tantalum nitride TaN in No. 63 by PET-MAD-S 1.6 (machine-learned potential) -> volume 10.7 Å³ per atom; vs experiment: TaN (P6/mmm): volume = 11.28 Å³/atom (diffraction)
stannite ZnAg2SiSe4 by r2SCAN+D3(BJ)-ATM (remark: doubtful) -> mean electronic relative permittivity 7.198, long-wavelength refractive index (mean over directions) 2.683
intermetallic Hf2Co3Al in No. 166 by HSE06 -> density of states within about 0.2 eV of the Fermi level 0.367 states/eV per atom, shear modulus (Hill average) 87.62 GPa, Young's modulus (Hill average) 225.7 GPa, elastic constant C11 322.2 GPa, elastic constant C12 72.05 GPa, elastic constant C13 113.7 GPa
intermetallic Ti3Zn2Ga in No. 164 by PET-OMat-S (machine-learned potential) (remark: doubtful: the cell is unstable against strain in DFT) -> bulk modulus 113 GPa
Zn2MgS2Se in No. 156, -1% (0001) biaxial strain by PBEsol -> volume 21.1 Å³ per atom
sodium magnesium silver fluoride NaMgAgF6 in No. 149 by r2SCAN -> volume 13.1 Å³ per atom
CaCu2SiS4 in No. 121 by PET-OMAD-S (machine-learned potential) -> shear modulus (Hill average) 15.53 GPa, Young's modulus (Hill average) 43.10 GPa, elastic constant C11 114.7 GPa, elastic constant C12 75.75 GPa, elastic constant C13 61.91 GPa, elastic constant C33 53.98 GPa
scandium aluminum nitride ScAlN2 in No. 115, under an applied pressure of 8 GPa by r2SCANh -> volume 11.8 Å³ per atom
NaKC2N2 in No. 26 by r2SCAN -> formation energy -0.30 eV per atom
ZnAu2GeTe4 in No. 82 by B3PW91 -> volume 30.2 Å³ per atom
intermetallic HfPtPd2 in No. 139 by r2SCAN -> volume 16.0 Å³ per atom
intermetallic YPb2 in No. 63 by r2SCAN -> density of states within about 0.2 eV of the Fermi level 0.446 states/eV per atom
zirconium ruthenium telluride ZrRuTe in No. 216 by r2SCAN (remark: without LO-TO splitting) -> highest zone-center phonon 210 cm⁻¹
BaPd3Ga2 in P6/mmm by HSE06 (remark: without LO-TO splitting) -> highest zone-center phonon 216 cm⁻¹
barium vanadium fluoride BaV2F6 in No. 162 by HSE06 (remark: not the ground state) -> volume 16.4 Å³ per atom
zinc-blende MnTe by r2SCAN (remark: not the ground state; without LO-TO splitting) -> highest zone-center phonon 178 cm⁻¹; vs experiment: MnTe (F-43m): highest zone-centre phonon = 190 cm⁻¹ (film, 17 K, Raman scattering)
aluminum indium oxide Al3InO4 in No. 38 by r2SCAN (remark: doubtful: the cell and its end members may not have kept one structure) -> energy of mixing from InO and AlO in the I4/mmm structure -20.70 meV/atom
SnCa8GeP2 in No. 139 by PBEsol (remark: without LO-TO splitting) -> highest zone-center phonon 222 cm⁻¹
Ga2In2TeSe5 in No. 8 by PBEsol+D3(BJ) -> electron effective mass 0.10 electron masses
intermetallic La2Ir2Ni in No. 71, +3% (001) biaxial strain by r2SCAN+rVV10 -> density of states within about 0.2 eV of the Fermi level 0.470 states/eV per atom, energy relative to the unstrained cell 24.87 meV/atom, mean in-plane stress, positive in tension 6.143 GPa
scheelite-type ZrGeO4, +1.5% (001) biaxial strain by HSE06 -> calculated band gap 5.57 eV
CuSbSn in P4/nmm by LDA (remark: doubtful) -> density of states within about 0.2 eV of the Fermi level 0.298 states/eV per atom
AuSH in No. 2 by rev-vdW-DF2 -> volume 19.7 Å³ per atom
AlPS4 in No. 82 by r2SCAN (remark: doubtful) -> hole mass (harmonic mean over directions) 1.039 m_e